Computed values

crystal; symmetry; case; theory; remark; result; expt.
Ra2LaFeO6; Fm-3m; -; r2SCAN; not the ground state; min. optical phonon freq. at Γ (imag. as negative) 88.01 cm^-1; -
SrCa₂LaNi; P4/mmm; -; HSE06; -; E_f -0.1 eV per atom; -
SrCuAgSnSSe₃; P1; -; r2SCAN; -; min. optical phonon freq. at Γ (imag. as negative) 27.47 cm^-1; -
YbNi₄Cd; F4̄3m; biaxial ε∥ = -2%, (111) plane; r2SCAN; -; "lattice constant a 6.874 Å; mass density 10.65 g/cm3; mean nearest-neighbour (NN) spacing 2.542 Å; minimum distance from Yb to its nearest neighbors 2.821 Å; d_max from Yb to its first coordination shell 3.016 Å; relative change in the (111) interplanar spacing 1.552 %"; unstrained YbNi4Cd (F-43m): a = 6.983 Å
ε-MoO₃; -; -; HSE06+BSE; -; "exciton binding energy (lowest direct state) 1.180 eV; lowest optically allowed excitonic transition energy 2.980 eV; RI at 589 nm (incl. excitons) 2.452"; MoO3 (Pnma): refractive index = 2.3
Hf₂Al; Amm2; -; BEEF-vdW; -; cell volume per atom 20 Å3/atom; -
W₂Nb₅; R3̄m; lattice fixed to that of Ta₂Nb₅; HSE06; -; calculated VBM–CBM gap 0.0 eV; -
LaSeF; R3̄m; lattice fixed to that of LaSF; CAM-B3LYP; -; calculated VBM–CBM gap 6.1 eV; unstrained LaSeF (P4/nmm): band gap = 2.2 eV
Pb₆S₅; C2/m; -; r2SCAN; -; cell volume per atom 28 Å3/atom; -
KMgRhCl₆; P312; lattice fixed to that of RbMgRhCl₆; BEEF-vdW; -; calculated VBM–CBM gap 1.8 eV; -
Cs₂PtS₂; Immm; -; PBEsol; -; E_f -1.0 eV per atom; -
Ga₂Al₂PAs₃; Cm; -; r2SCAN; -; "lattice constant a 14.75 Å; b-axis length 3.964 Å; cell length c 6.864 Å; mass density 4.199 g/cm3; mean nearest-neighbour (NN) spacing 2.414 Å; β angle of the conventional unit cell 117.7 degrees"; -